Simulation summary

formula & space group & case & functional & remark & result & observed \\
\hline
ZnInGaGeAs$_4$ & I$\bar{4}$, tetragonal & carriers: holes & HSE06 & - & HSE06 hole effective mass along the lightest direction 0.38 m₀; m$_h$* in the heaviest direction (HSE06) 0.41 m₀; assured HSE06 hole DOS effective mass 0.48 m₀; valence-band N$_v$*K* at the HSE06 level 1.3; assured N$_v$*K* for holes (HSE06) 1.3; minimum same-k energy spacing between the topmost valence band and the next near the valence band maximum in HSE06 0.03 eV & - \\
Hf$_4$InGaC$_2$ & P$\bar{6}$m2, hexagonal & - & r²SCAN & - & heat of formation -0.83 eV atom⁻¹ & - \\
Ti$_7$NbN$_8$(10$\bar{1}$3) slab & P6$_3$/mmc, hexagonal & - & r²SCAN & - & surface formation energy 2.64 J m-2 & - \\
AgScO$_2$ & R$\bar{3}$m, rhombohedral & - & an optimally tuned hybrid with spin-orbit coupling & - & calculated VBM–CBM gap 3.89 eV & optical gap 3.8 eV (powder, diffuse reflectance) \\
CaNbO3 & Pnma & - & r2SCAN, for the best-conducting or the mean polarisation & - & lowest plasmon energy for the most conductive or the average polarisation 2.08 eV & - \\
CdGe$_4$Si$_4$S & R3m, rhombohedral & - & r²SCAN & - & net magnetization 0.00 μB per atom & - \\
Hg$_2$Zn$_3$Se$_3$ & Pmm2, orthorhombic & gap: HSE06 & Meep, on r2SCAN+rVV10 & - & mask-induced best-focus difference between two pitches 5.9 nm; dense-line contrast of the mask 95.3 % & - \\
Ni$_2$O$_3$ (nickel sesquioxide) & R$\bar{3}$c, rhombohedral & - & r2SCAN+U & - & compression modulus 205 GPa & - \\
Ag$_2$Be$_7$Te$_8$ & P$\bar{4}$m2, tetragonal & - & r2SCAN+rVV10 & - & G-modulus 37 GPa; elastic modulus 92 GPa & - \\
CuHgInTe$_3$ & C222$_1$, orthorhombic & - & Boltzmann equation in r2SCAN & without scattering by electrons & ratio of largest to smallest principal lattice thermal conductivity at room temperature from the phonon Boltzmann equation at the r²SCAN level 1.67; smallest eigenvalue of the κ$_L$ tensor at room temperature (r2SCAN-BTE) 1.09 W/(m·K); lattice thermal conductivity (κ$_{xx}$ + κ$_{yy}$ + κ$_{zz}$)/3 at room temperature (r2SCAN, BTE) 1.55 W/(m·K) & - \\
ScHf$_2$B$_2$N$_2$ & P6$_3$/mmc, hexagonal & - & optB86b-vdW & - & heat of formation -1.62 eV atom⁻¹ & - \\
Nb$_2$VO$_3$ & P4/mmm, tetragonal & - & Meep, on r2SCAN+U & - & ER of the wire-grid polarizer (WGP) at 365 nm 20.8 dB; WGP transmission T (λ = 365 nm) 64 % & - \\
MgTiB4 & P6/mmm & spin-orbit: if heavy & r²SCAN & - & r2SCAN square-wire resistivity ρ (w = 8 nm, T = 300 K, any SOC correction included) 19.8 micro-ohm cm & - \\
Cu$_3$GaS$_4$ & Pmn2$_1$, orthorhombic & - & r²SCAN & - & current spin polarisation (positive for majority spin) 0.00 %; minimum directional plasma frequency 2.46 eV; maximum directional plasma frequency ω$_p$,max 3.32 eV; ρ × λ 18.2 10⁻¹⁶ Ω m²; best-axis ρλ product 14.0 10⁻¹⁶ Ω m²; highest ρλ among the transport axes 26.1 10⁻¹⁶ Ω m² & - \\
SrPtAl$_4$Si$_2$ & P4/mmm, tetragonal & - & r²SCAN & - & net magnetization 0.00 μB per atom & - \\
Lu$_4$In$_2$O$_9$ & C2/c, monoclinic & - & HSE06 & - & heat of formation -2.92 eV atom⁻¹ & - \\